| formula | symmetry | system | method | remark | highest zone-center phonon [cm-1] | lab value |
|---|---|---|---|---|---|---|
| CdMgSSe | R3m, rhombohedral | - | DFT-PBEsol | without LO-TO splitting | 309 | - |
| MgGeO3 | C2/m | - | rigid-ion Morse (force field) | without LO-TO splitting | 886 | MgGeO3 (R-3): highest zone-centre phonon = 719 cm⁻¹ (powder, 293 K, Raman spectroscopy) |
| B2 AuZn | - | - | SCAN | without LO-TO splitting | 136 | - |
| WO3 | Pm-3m, cubic | -3% equibiaxial strain in (110) | DFT-PBE | without LO-TO splitting | 692 | - |
| HfWTi2O8 | Cm, monoclinic | - | MACE-MPA-0 (machine-learned potential) | without LO-TO splitting | 787 | - |
| wurtzite CdS | P63mc | +1.5% biaxial strain in the (0001) plane | DFT-PBE | without LO-TO splitting | 275 | CdS (F-43m): highest zone-centre phonon = 246 cm⁻¹ (film, 4.1 nm, 100 K, in situ resonant Raman) |
| B2NP | P3m1, trigonal | uniaxial strain ∥ [0001]: +1% | DFT-PBEsol | without LO-TO splitting | 932 | - |
| InCu7O4 | C2/m | +2.25% biaxial strain in the (001) plane, other dimensions held | DFT-PBEsol | without LO-TO splitting | 636 | - |
| YSi2TaO8 | I-4m2, tetragonal | - | r2SCAN+D3(BJ)-ATM | without LO-TO splitting | 1076 | - |
| ReLi2Cl6 | R-3, rhombohedral | - | r2SCAN+rVV10 | not the ground state; without LO-TO splitting | 353 | - |
| SnGeO4 | Cmmm, orthorhombic | +3% equibiaxial strain in (010) | CHGNet 0.3.0 (machine-learned potential) | without LO-TO splitting | 693 | - |
| InAlP2 | P-4m2, tetragonal | uniaxial strain ∥ [110]: -0.5% | PET-OMAD-S+D3(BJ) (machine-learned potential) | without LO-TO splitting | 427 | - |
| Co3NiHf4 | Im-3m, cubic | - | PET-OMat-S (machine-learned potential) | without LO-TO splitting | 161 | - |
| SnCdSeTe | Pm, monoclinic | - | DFT (LDA) | without LO-TO splitting | 149 | - |
| ferroelectric LiTaO3 | - | +2.4% biaxial strain in (0001), no Poisson relaxation | DFT-PBEsol | without LO-TO splitting | 889 | - |
| TaSi | Fm-3m, cubic | - | RPBE | without LO-TO splitting | 349 | - |